Computed values

germanium in P43212; DFT-LDA; second-order elastic constant C33: 95.94 GPa; second-order elastic constant C44: 55.88 GPa; Poisson's ratio (Voigt–Reuss–Hill average): 0.181; empirically estimated Vickers hardness: 7.994 GPa; polycrystalline longitudinal elastic wave velocity vl: 4.718 km s⁻¹; speed of sound (shear waves, polycrystal): 2.945 km s⁻¹; vs measured: Ge (Fd-3m): Poisson's ratio = 0.207 (isotropic average of measured elastic constants), longitudinal speed of sound = 5.18 km/s (293 K), transverse speed of sound = 3.18 km/s (298 K, quasi-isotropic); Ge (diamond, Fd-3m): Vickers hardness = 780 kgf/mm²
B4N3P in P-6m2; PBE+D3(BJ); second-order elastic constant C33: 27.34 GPa; second-order elastic constant C44: 3.24 GPa
LaH2F in P6/mmm; WC; second-order elastic constant C33: 243.9 GPa; second-order elastic constant C44: 0.75 GPa
SnSi5 in P3m1, with the lattice vectors of GeSi5; GGA-PBEsol; second-order elastic constant C33: 199.1 GPa; second-order elastic constant C44: 42.52 GPa; Poisson's ratio (Voigt–Reuss–Hill average): 0.331; polycrystalline longitudinal elastic wave velocity vl: 6.867 km s⁻¹; speed of sound (shear waves, polycrystal): 3.450 km s⁻¹; θD^el: 421.3 K
Ba2HfNbO6 in P4/mmm; GGA-PBE; second-order elastic constant C33: 296.5 GPa; second-order elastic constant C44: 87.22 GPa
BiTaS2Se2 in P3m1; PBE+D3(BJ); second-order elastic constant C33: 46.11 GPa; second-order elastic constant C44: 6.04 GPa
ordered Sn0.5Ge0.5Se2 in P-3m1; DFT-LDA; second-order elastic constant C33: 31.58 GPa; second-order elastic constant C44: 10.68 GPa; Poisson's ratio (Voigt–Reuss–Hill average): 0.299
hexagonal gallium(II) sulfide; DFT-LDA; second-order elastic constant C33: 41.45 GPa; second-order elastic constant C44: 10.65 GPa; Poisson's ratio (Voigt–Reuss–Hill average): 0.247; vs measured: C33 = 35.8 GPa (β, single crystal, Brillouin scattering), C44 = 8.1 GPa (β, single crystal, Brillouin scattering)
MgSiN2 in R3m, on the lattice of MgGeN2; PBE+D3(BJ); second-order elastic constant C33: 236.0 GPa; second-order elastic constant C44: 54.32 GPa; Poisson's ratio (Voigt–Reuss–Hill average): 0.211; polycrystalline longitudinal elastic wave velocity vl: 8.005 km s⁻¹; speed of sound (shear waves, polycrystal): 4.844 km s⁻¹; θD^el: 691.1 K; vs measured: unstrained MgSiN2 (Pna21): Poisson's ratio = 0.246 (powder), longitudinal speed of sound = 10.33 km/s (polycrystal), transverse speed of sound = 5.99 km/s (polycrystal), Debye temperature = 900 K (polycrystal, from elastic constants)
ordered Ge0.8Si0.2 in R-3m; GGA-PBEsol; second-order elastic constant C33: 158.9 GPa; second-order elastic constant C44: 47.11 GPa; Poisson's ratio (Voigt–Reuss–Hill average): 0.210; empirically estimated Vickers hardness: 7.932 GPa; polycrystalline longitudinal elastic wave velocity vl: 5.479 km s⁻¹; speed of sound (shear waves, polycrystal): 3.318 km s⁻¹
ordered AlAs0.5Sb0.5 in P-4m2; revPBE; second-order elastic constant C33: 86.08 GPa; second-order elastic constant C44: 41.76 GPa; Poisson's ratio (Voigt–Reuss–Hill average): 0.247; empirically estimated Vickers hardness: 5.034 GPa; polycrystalline longitudinal elastic wave velocity vl: 5.088 km s⁻¹; speed of sound (shear waves, polycrystal): 2.950 km s⁻¹
Li2Ag2SeTe in P4mm; GGA-PBEsol; second-order elastic constant C33: 65.03 GPa; second-order elastic constant C44: 12.63 GPa; Poisson's ratio (Voigt–Reuss–Hill average): 0.338; polycrystalline longitudinal elastic wave velocity vl: 3.244 km s⁻¹; speed of sound (shear waves, polycrystal): 1.607 km s⁻¹; θD^el: 198.8 K
collapsed tetragonal LaFe2As2; GGA-PBEsol; second-order elastic constant C33: 102.1 GPa; second-order elastic constant C44: 84.11 GPa; Poisson's ratio (Voigt–Reuss–Hill average): 0.268; polycrystalline longitudinal elastic wave velocity vl: 4.998 km s⁻¹; speed of sound (shear waves, polycrystal): 2.816 km s⁻¹; θD^el: 365.1 K
ordered TiS0.5Se1.5 in P3m1; DFT-LDA; second-order elastic constant C33: 56.86 GPa; second-order elastic constant C44: 20.37 GPa
hexagonal cadmium sulfide; DFT-LDA; second-order elastic constant C33: 114.2 GPa; second-order elastic constant C44: 14.83 GPa; Poisson's ratio (Voigt–Reuss–Hill average): 0.394; polycrystalline longitudinal elastic wave velocity vl: 4.417 km s⁻¹; speed of sound (shear waves, polycrystal): 1.849 km s⁻¹; θD^el: 216.8 K; vs measured: C33 = 94.4 GPa (greenockite, single crystal, 298 K), C44 = 14.89 GPa (hexagonal (6mm), single crystal), Poisson's ratio = 0.38 (hexagonal, 293 K, polycrystal average from single-crystal data), longitudinal speed of sound = 4500 m/s (hexagonal, point group 6mm, single crystal, extensional mode), transverse speed of sound = 1.79 km/s, Debye temperature = 219 K (wurtzite, 0 K)
Cu2ScAlO4 in P-3m1; r²SCAN; second-order elastic constant C33: 487.4 GPa; second-order elastic constant C44: 29.03 GPa
Al2PSb in P3m1; GGA-PBEsol; second-order elastic constant C33: 136.2 GPa; second-order elastic constant C44: 27.42 GPa; Poisson's ratio (Voigt–Reuss–Hill average): 0.275; empirically estimated Vickers hardness: 5.155 GPa; polycrystalline longitudinal elastic wave velocity vl: 5.656 km s⁻¹; speed of sound (shear waves, polycrystal): 3.150 km s⁻¹
zirconium diselenide in P-3m1; optB88-vdW; second-order elastic constant C33: 47.58 GPa; second-order elastic constant C44: 14.67 GPa; Poisson's ratio (Voigt–Reuss–Hill average): 0.230
GaAl2As3 in P3m1, with the lattice vectors of GaAl2P3; GGA-PBEsol; second-order elastic constant C33: 188.5 GPa; second-order elastic constant C44: 34.57 GPa; Poisson's ratio (Voigt–Reuss–Hill average): 0.344; polycrystalline longitudinal elastic wave velocity vl: 5.961 km s⁻¹; speed of sound (shear waves, polycrystal): 2.910 km s⁻¹; θD^el: 356.4 K
ordered Sc0.5In0.5N in P4/mmm; GGA-PBEsol; second-order elastic constant C33: 310.7 GPa; second-order elastic constant C44: 129.1 GPa; Poisson's ratio (Voigt–Reuss–Hill average): 0.242; polycrystalline longitudinal elastic wave velocity vl: 7.377 km s⁻¹; speed of sound (shear waves, polycrystal): 4.301 km s⁻¹; θD^el: 621.5 K
lanthanum lutetium oxide in P3m1; GGA-PBEsol; second-order elastic constant C33: 158.7 GPa; second-order elastic constant C44: 73.50 GPa; Poisson's ratio (Voigt–Reuss–Hill average): 0.397; polycrystalline longitudinal elastic wave velocity vl: 4.565 km s⁻¹; speed of sound (shear waves, polycrystal): 1.886 km s⁻¹; θD^el: 262.9 K
Li2InPTe in P4/mmm; GGA-PBEsol; second-order elastic constant C33: 60.31 GPa; second-order elastic constant C44: 13.97 GPa; Poisson's ratio (Voigt–Reuss–Hill average): 0.292; polycrystalline longitudinal elastic wave velocity vl: 3.898 km s⁻¹; speed of sound (shear waves, polycrystal): 2.113 km s⁻¹; θD^el: 253.6 K
aluminum nitride in P-6m2; rev-vdW-DF2; second-order elastic constant C33: 38.46 GPa; second-order elastic constant C44: 35.84 GPa
InSbSe2Te in R3m; PBE+D3(BJ); second-order elastic constant C33: 39.28 GPa; second-order elastic constant C44: 8.91 GPa; Poisson's ratio (Voigt–Reuss–Hill average): 0.335
CaB3C3 in R3m; GGA-PBEsol; second-order elastic constant C33: 240.6 GPa; second-order elastic constant C44: 55.61 GPa
ordered NaMg0.5Zn0.5 in P63/mmc; DFT-LDA; second-order elastic constant C33: 28.73 GPa; second-order elastic constant C44: 7.93 GPa
barium peroxide in I4/mmm, with the lattice vectors of SrO2; r2SCAN+rVV10; second-order elastic constant C33: 294.5 GPa; second-order elastic constant C44: 22.64 GPa; Poisson's ratio (Voigt–Reuss–Hill average): 0.360
SrPbSn2O6 in P4/mmm; r²SCAN; second-order elastic constant C33: 313.6 GPa; second-order elastic constant C44: 90.28 GPa; Poisson's ratio (Voigt–Reuss–Hill average): 0.259; polycrystalline longitudinal elastic wave velocity vl: 6.205 km s⁻¹; speed of sound (shear waves, polycrystal): 3.541 km s⁻¹; θD^el: 492.5 K
NbSiC2 in P3m1; GGA-PBE; second-order elastic constant C33: 394.3 GPa; second-order elastic constant C44: 40.56 GPa
ordered Cd0.5Zn0.5Te in P3m1; GGA-PBEsol; second-order elastic constant C33: 87.54 GPa; second-order elastic constant C44: 15.01 GPa; Poisson's ratio (Voigt–Reuss–Hill average): 0.325; polycrystalline longitudinal elastic wave velocity vl: 3.437 km s⁻¹; speed of sound (shear waves, polycrystal): 1.749 km s⁻¹; θD^el: 186.2 K
wurtzite aluminum phosphide; PW91; second-order elastic constant C33: 168.9 GPa; second-order elastic constant C44: 37.20 GPa
hexagonal diamond silicon in P63/mmc; GGA-PBE; second-order elastic constant C33: 206.1 GPa; second-order elastic constant C44: 48.97 GPa